Computed values

Q: What does DFT-r2SCAN give for W2IrCo (space group No. 139) (keeping the W2IrRh lattice)?
A: The density of states within about 0.2 eV of the Fermi level is 0.475 states/eV per atom, the mean Fermi velocity is 6.227 10⁵ m/s, the spin polarisation near the Fermi level is -14.06 %, the largest spin moment on one atom is 0.762 μB, the Drude plasma energy (mean over directions) is 6.043 eV and the Drude plasma energy (in the basal plane) is 6.481 eV.

Task: estimate the DFT (LDA) result for GaAl2PBi2 (space group P3m1).
Answer: density of states within about 0.2 eV of the Fermi level 0.093 states/eV per atom

Task: estimate the DFT-PBEsol result for Nb2Se3 (space group No. 11).
Answer: density of states within about 0.2 eV of the Fermi level 0.416 states/eV per atom, shear modulus (Hill average) 52.37 GPa, Young's modulus (Hill average) 131.4 GPa, Poisson's ratio (Hill average) 0.254, longitudinal speed of sound in a polycrystal 4.699 km/s and transverse speed of sound in a polycrystal 2.697 km/s

Task: estimate the DFT-HSE06 result for Ru2AuAl3 (space group No. 65).
Answer: density of states within about 0.2 eV of the Fermi level 0.119 states/eV per atom

Q: What does DFT-HSE06 give for ZrTiAg (space group No. 107) (uniaxially strained by +1% along [100])?
A: The density of states within about 0.2 eV of the Fermi level is 0.359 states/eV per atom, the mean Fermi velocity is 5.052 10⁵ m/s, the energy relative to the unstrained cell is 0.663 meV/atom and the uniaxial stress, positive in tension is 1.175 GPa.

Task: estimate the DFT-r2SCAN result for Sc3PtNi2 (space group No. 123).
Answer: density of states within about 0.2 eV of the Fermi level 0.581 states/eV per atom, Drude plasma energy (mean over directions) 6.508 eV, Drude plasma energy (in the basal plane) 6.575 eV, Drude plasma energy (along c) 6.371 eV, resistivity times mean free path, ρλ (mean over directions) 7.674 10⁻¹⁶ Ω m² and resistivity times mean free path, ρλ (in the basal plane) 7.462 10⁻¹⁶ Ω m²

Q: What does AM05 give for Hf2CrN3 (space group Immm)?
A: The density of states within about 0.2 eV of the Fermi level is 0.308 states/eV per atom, the spin polarisation near the Fermi level is -21.95 % and the largest spin moment on one atom is 2.383 μB.

Task: estimate the OFR2 result for TiNi2Cu (space group No. 123).
Answer: density of states within about 0.2 eV of the Fermi level 0.370 states/eV per atom and mean Fermi velocity 4.457 10⁵ m/s

Task: estimate the SCAN result for LuTi2InC (space group No. 123).
Answer: density of states within about 0.2 eV of the Fermi level 0.719 states/eV per atom

Task: estimate the rSCAN result for Mg3Pt2Cu (space group No. 123).
Answer: density of states within about 0.2 eV of the Fermi level 0.249 states/eV per atom

Q: What does BEEF-vdW give for MgHfZn2 (space group Fm-3m)?
A: The density of states within about 0.2 eV of the Fermi level is 0.307 states/eV per atom, the mean Fermi velocity is 5.612 10⁵ m/s, the Drude plasma energy (mean over directions) is 4.158 eV and the resistivity times mean free path, ρλ (mean over directions) is 18.82 10⁻¹⁶ Ω m².

Q: What does DFT-PBEsol give for Hf2CrMn3 (space group No. 166) (+1.5% axial strain along [1-100] at fixed cross-section)?
A: The density of states within about 0.2 eV of the Fermi level is 0.937 states/eV per atom, the spin polarisation near the Fermi level is 34.37 %, the largest spin moment on one atom is 1.076 μB, the energy relative to the unstrained cell is 2.643 meV/atom and the uniaxial stress, positive in tension is 4.064 GPa.

Q: What does r2SCAN+rVV10 give for RuPd5 (space group P-62m)?
A: The density of states within about 0.2 eV of the Fermi level is 1.801 states/eV per atom.

Task: estimate the vdW-DF2 result for AlHfBi (space group No. 129).
Answer: density of states within about 0.2 eV of the Fermi level 0.379 states/eV per atom

Q: What does DFT-PBEsol give for Ba3In2Zn (space group P4/mmm) (remark: doubtful)?
A: The density of states within about 0.2 eV of the Fermi level is 0.825 states/eV per atom.

Task: estimate the DFT-r2SCAN result for tetragonal germanium monoarsenide.
Answer: density of states within about 0.2 eV of the Fermi level 0.228 states/eV per atom, mean Fermi velocity 14.45 10⁵ m/s, Drude plasma energy (mean over directions) 7.908 eV, Drude plasma energy (in the basal plane) 9.484 eV, Drude plasma energy (along c) 2.776 eV and resistivity times mean free path, ρλ (mean over directions) 11.89 10⁻¹⁶ Ω m²

Q: What does PBEsol+U give for SrZnSi (space group No. 194)?
A: The density of states within about 0.2 eV of the Fermi level is 0.243 states/eV per atom.

Measurements on unstrained Mn3Ga (I4/mmm) find an ordered moment of 3 μB (powder, for Mn, neutron diffraction).
Task: estimate the PBEsol+SOC result for D022-Mn3Ga (space group No. 139) (uniaxially strained by -2% along [001]).
Answer: density of states within about 0.2 eV of the Fermi level 0.791 states/eV per atom, largest spin moment on one atom 2.981 μB and largest orbital moment on one atom, in size 0.020 μB

Task: estimate the DFT-r2SCAN result for V3Zn (space group P4/mmm) (on the lattice of V3Al).
Answer: density of states within about 0.2 eV of the Fermi level 0.896 states/eV per atom, mean Fermi velocity 2.707 10⁵ m/s, Drude plasma energy (mean over directions) 4.240 eV, Drude plasma energy (in the basal plane) 4.565 eV, Drude plasma energy (along c) 3.500 eV and resistivity times mean free path, ρλ (mean over directions) 9.116 10⁻¹⁶ Ω m²

Task: estimate the r2SCAN+rVV10 result for SnPbGe2 (space group No. 26) (-1.6% biaxial strain parallel to (001)).
Answer: density of states within about 0.2 eV of the Fermi level 0.076 states/eV per atom, energy relative to the unstrained cell 5.788 meV/atom and mean in-plane stress, positive in tension -1.969 GPa

Task: estimate the DFT-HSE06 result for Fe2CrCSn (space group No. 123).
Answer: density of states within about 0.2 eV of the Fermi level 0.350 states/eV per atom, spin polarisation near the Fermi level -7.10 % and largest spin moment on one atom 3.216 μB

Q: What does DFT-r2SCAN give for ZrNbGaC (space group P63mc)?
A: The density of states within about 0.2 eV of the Fermi level is 0.289 states/eV per atom.

Task: estimate the vdW-DF3-opt2 result for ZrTe2 (space group R-3m) (+2.4% uniaxial strain along [11-20], other dimensions held).
Answer: density of states within about 0.2 eV of the Fermi level 0.296 states/eV per atom, mean Fermi velocity 4.840 10⁵ m/s, energy relative to the unstrained cell 3.359 meV/atom and uniaxial stress, positive in tension 1.464 GPa

Q: What does rMS-RPBEl give for SnSiC (space group No. 44)?
A: The density of states within about 0.2 eV of the Fermi level is 0.202 states/eV per atom.